Simulation summary

Al2Bi3GaH3Rb3 (R3), +2% uniaxial deformation along [1-100] by SevenNet-0+D3(BJ) (machine-learned potential) → volume per atom 29 Å³/atom
In2LiSbTe2 (I-4m2), (110) in-plane biaxial strain of -1.5% by GGA-PBEsol → volume per atom 33 Å³/atom
AgBaS2TeY (Cmcm) by GGA-PBEsol → volume per atom 27 Å³/atom
Ni4Sn5Ge3 (nickel tin germanide) (P-43m), +2.4% uniaxial deformation along [001] by r²SCAN+SOC → volume per atom 19 Å³/atom
Al2Ga2PAs2Sb (P1) by r²SCAN+rVV10 → volume per atom 23 Å³/atom
FeB-type hafnium monosilicide by SCAN+rVV10 → volume per atom 17 Å³/atom; vs expt.: volume = 16.97 Å³/atom (diffraction)
Cd4SnS5 (cadmium tin sulfide) (I4/mmm) by TM → volume per atom 21 Å³/atom
GeO8Zn6 (Fm-3m) by r²SCAN+D3(BJ)-ATM → volume per atom 10 Å³/atom
TaCuAl (P4/nmm) by r²SCAN+SOC → volume per atom 15 Å³/atom
ThSi2-type yttrium disilicide, (110) in-plane biaxial strain of -1.5% by r2SCAN meta-GGA → volume per atom 19 Å³/atom; vs expt.: unstrained YSi2 (P6/mmm): volume = 17.71 Å³/atom (diffraction)
HfZrPt2Se4Te4 (Cm) by r²SCAN+D3(BJ) → volume per atom 26 Å³/atom
Ba2LuPO6 (Fm-3m) by HSE06 hybrid DFT → volume per atom 13 Å³/atom
BeZn3S4 (beryllium zinc sulfide) (I-42m) by r2SCAN meta-GGA → volume per atom 18 Å³/atom
Ba2PtAu intermetallic (Amm2) by PET-OMat-S (machine-learned potential) → volume per atom 33 Å³/atom
Ge2O8TiZr (Immm), pressure: 5 GPa by DFT-LDA → volume per atom 10 Å³/atom
half-Heusler RhScTe by r2SCAN meta-GGA → volume per atom 21 Å³/atom
CsMgAgS2 (cesium magnesium silver sulfide) (Cmme) by GGA-PBEsol → volume per atom 26 Å³/atom
InMnVBr6 (indium manganese vanadium bromide) (P312) by HSE06 hybrid DFT → volume per atom 29 Å³/atom
ZrVAg intermetallic (P4/nmm), pressure: 2.5 GPa by r²SCAN-L → volume per atom 18 Å³/atom
Cr3Si-type GeV3, -1% uniaxial deformation along [001] by HSE12s → volume per atom 13 Å³/atom; vs expt.: unstrained GeV3 (Pm-3n): volume = 13.55 Å³/atom (diffraction)
Cd2SSe2Zn (P3m1) by Stillinger-Weber (force field) → volume per atom 25 Å³/atom
IrAl2 intermetallic (Fm-3m) by optB88-vdW → volume per atom 17 Å³/atom
IrSi2 (iridium silicide) (I4/mcm) by DFT-LDA → volume per atom 14 Å³/atom
Ti2Nb3N5 (P-6m2) by PET-OMat-S (machine-learned potential) → volume per atom 11 Å³/atom
PdPtSb (palladium platinum antimonide) (F-43m) by GGA-PBEsol → volume per atom 19 Å³/atom
MnGa2S4 (I-4), +3% biaxial strain in the (001) plane by SevenNet-0 (machine-learned potential) → volume per atom 23 Å³/atom; vs expt.: unstrained MnGa2S4 (C2/c): volume = 20.77 Å³/atom (diffraction)
NiCuIn intermetallic (F-43m) by TM → volume per atom 16 Å³/atom
Cd2YAsO6 (R3) by r2SCAN meta-GGA → volume per atom 12 Å³/atom
Zr3V2Zn intermetallic (P4/mmm) by HSE06 hybrid DFT (remark: not the ground state; doubtful: it relaxed to a cell whose proportions differ from the given one's by over 8%) → volume per atom 19 Å³/atom
Mg2HfZr7Zn2 intermetallic (I4mm) by r2SCAN meta-GGA → volume per atom 22 Å³/atom
NaZr2BiTe2 (sodium zirconium bismuth telluride) (R-3m), pressure: 3 GPa by HSE06 hybrid DFT → volume per atom 26 Å³/atom
WMoSi2 (P21/m) by HSE12s → volume per atom 14 Å³/atom